tetragonal SiO2 (I-4m2, tetragonal) by DFT (PBEsol) → calculated max. energy gap near E_F 5.709 eV, calculated E_gap (HOMO-LUMO) 5.709 eV [lab value: SiO2 (amorphous): band gap 8.9 eV (approximate)]
zinc-blende CdS by SCAN → calculated max. energy gap near E_F 1.483 eV, calculated E_gap (HOMO-LUMO) 1.483 eV [lab value: band gap 2.42 eV (sphalerite, 298 K)]
Li4NF (I41/a) by DFT (PBEsol) → calculated max. energy gap near E_F 2.228 eV, calculated E_gap (HOMO-LUMO) 2.228 eV
GaSc3N4 (Pmmm) by HSE06 hybrid DFT → calculated max. energy gap near E_F 1.550 eV, calculated E_gap (HOMO-LUMO) 1.550 eV
trigonal Zn6S5Se (P3m1, trigonal), neutral vacant S site (site 4 of 5), 36 atoms/cell by optB88-vdW → calculated max. energy gap near E_F 1.644 eV, calculated E_gap (HOMO-LUMO) 1.644 eV
orthorhombic ordered Mg0.75Zn0.25O (Pmmm, orthorhombic) by mBJ → calculated max. energy gap near E_F 4.802 eV, calculated E_gap (HOMO-LUMO) 4.802 eV
trigonal ordered In0.5Al0.5N (P3m1, trigonal), O incorporated on the N sublattice (next to 3 Al and 1 In), 1 out of 18 by DFT-LDA → calculated max. energy gap near E_F 0.760 eV, calculated E_gap (HOMO-LUMO) 0.000 eV [lab value: In0.5Al0.5N (alloy, wurtzite, P63mc): optical gap 2.56 eV (film, sputtered on sapphire, degenerate n-type 10^20-10^21 cm-3, Burstein-Moss shifted)]
calcite-type AlBO3, Ge incorporated on the B sublattice, 1 out of 8 by DFT (PBE) → calculated max. energy gap near E_F 3.261 eV, calculated E_gap (HOMO-LUMO) 0.533 eV
tetragonal ordered Sn0.0625Ge0.0625Si0.875 (P-4m2, tetragonal), neutral Sn-on-Si antisite defect (site 1 of 4), 32 atoms/cell by PBE0@PBE → calculated max. energy gap near E_F 1.324 eV, calculated E_gap (HOMO-LUMO) 1.324 eV
hexagonal TiSiC2 (P63mc, hexagonal) by r²SCAN0 → calculated max. energy gap near E_F 2.904 eV, calculated E_gap (HOMO-LUMO) 2.904 eV
monoclinic Al5GaSb6 (Cm, monoclinic) by r²SCAN+D4 → calculated max. energy gap near E_F 1.328 eV, calculated E_gap (HOMO-LUMO) 1.328 eV
monoclinic SnGe2O6 (C2, monoclinic), Ta incorporated on the Sn sublattice, 1 out of 4 by r2SCAN meta-GGA → calculated max. energy gap near E_F 3.364 eV, calculated E_gap (HOMO-LUMO) 0.000 eV
GeSi3O8 (Pmmm) by HSE06@PBE → calculated max. energy gap near E_F 5.978 eV, calculated E_gap (HOMO-LUMO) 5.978 eV
elpasolite Cs2NaYF6 (Fm-3m, cubic), Lu incorporated on the Y sublattice, 1 out of 4 by HSE06@PBE → calculated max. energy gap near E_F 9.381 eV, calculated E_gap (HOMO-LUMO) 9.381 eV
hexagonal InGa2P3 (P63mc, hexagonal), neutral In-on-Ga antisite defect (site 2 of 2), 36 atoms/cell by DFT (PBEsol) → calculated max. energy gap near E_F 0.859 eV, calculated E_gap (HOMO-LUMO) 0.859 eV
rhombohedral BiAl3O6 (R3, rhombohedral) by HSE06@PBE → calculated max. energy gap near E_F 3.825 eV, calculated E_gap (HOMO-LUMO) 3.825 eV
hexagonal CdZn2Te3 (P63mc, hexagonal), Al incorporated on the Zn sublattice (site 1 of 2), 1 out of 12 by r2SCAN meta-GGA → calculated max. energy gap near E_F 1.135 eV, calculated E_gap (HOMO-LUMO) 0.000 eV
rhombohedral GaAl2B2N5 (R3m, rhombohedral) by HSE06 hybrid DFT → calculated max. energy gap near E_F 3.973 eV, calculated E_gap (HOMO-LUMO) 3.973 eV
hexagonal ordered W0.5Mo0.5Se2 (P-6m2, hexagonal) by DFT-LDA → calculated max. energy gap near E_F 0.793 eV, calculated E_gap (HOMO-LUMO) 0.793 eV [lab value: W0.5Mo0.5Se2 (monolayer, P63/mmc): optical gap 1.57 eV (monolayer, 300 K, photoluminescence)]
tetragonal LiBGeO4 (I-4, tetragonal), Hg incorporated on the Li sublattice, -1.2% biaxial strain in the (001) plane, 1/8 doping by r2SCAN meta-GGA → calculated max. energy gap near E_F 3.566 eV, calculated E_gap (HOMO-LUMO) 0.000 eV
trigonal BeZnSeTe (P3m1, trigonal), Li incorporated on the Be sublattice, 1 out of 9 by RPBE → calculated max. energy gap near E_F 1.553 eV, calculated E_gap (HOMO-LUMO) 0.000 eV
trigonal ordered Ti0.5Zr0.5S1.5Se0.5 (P3m1, trigonal), Lu incorporated on the Zr sublattice, 1 out of 4 by r2SCAN meta-GGA → calculated max. energy gap near E_F 0.241 eV, calculated E_gap (HOMO-LUMO) 0.000 eV
tetragonal In5GaP6 (P-4m2, tetragonal) by HSEsol → calculated max. energy gap near E_F 1.462 eV, calculated E_gap (HOMO-LUMO) 1.462 eV
W3MoO12 (Pmm2), Ta substituting for W (site 2 of 2), 1 in 6 by rVV10 → calculated max. energy gap near E_F 0.713 eV, calculated E_gap (HOMO-LUMO) 0.000 eV
orthorhombic AgInS2 (Fdd2, orthorhombic), Hg incorporated on the Ag sublattice, -1% biaxial strain in the (110) plane, 1/8 doping by AM05 → calculated max. energy gap near E_F 0.200 eV, calculated E_gap (HOMO-LUMO) 0.000 eV [lab value: undoped AgInS2 (I-42d): band gap 1.87 eV (300 K)]
monoclinic GeSi2O6 (C2, monoclinic), neutral vacant O site (site 1 of 3), 36 atoms/cell by DFT-LDA → calculated max. energy gap near E_F 4.345 eV, calculated E_gap (HOMO-LUMO) 4.345 eV
orthorhombic ordered PbS0.25Se0.25Te0.5 (Pmm2, orthorhombic) by HSE06@PBE → calculated max. energy gap near E_F 0.704 eV, calculated E_gap (HOMO-LUMO) 0.704 eV
cubic Ca2Ge by r²SCAN+D3(BJ) → calculated max. energy gap near E_F 0.821 eV, calculated E_gap (HOMO-LUMO) 0.821 eV
willemite-II Si3N4 (I-43d, cubic), C incorporated on the N sublattice, 1 out of 16 by mBJ (remark: doubtful) → calculated max. energy gap near E_F 2.485 eV [lab value: undoped Si3N4 (amorphous): band gap 5.0 eV (stoichiometric)]
rhombohedral ordered CdS0.25Se0.25Te0.5 (R3m, rhombohedral), neutral vacant Se site, 32 atoms/cell by r²SCAN0 → calculated max. energy gap near E_F 1.900 eV, calculated E_gap (HOMO-LUMO) 1.900 eV
cubic ordered CaTe0.75Se0.25 (Pm-3m, cubic), neutral vacant Se site, 32 atoms/cell by DFT (PBE) (remark: doubtful: the moment doesn't fit the electron count, so bands are partly filled on this k-mesh) → calculated max. energy gap near E_F 1.362 eV, calculated E_gap (HOMO-LUMO) 0.000 eV
H2CdO2, two-dimensional structure by HSE06 hybrid DFT → calculated max. energy gap near E_F 3.732 eV, calculated E_gap (HOMO-LUMO) 3.732 eV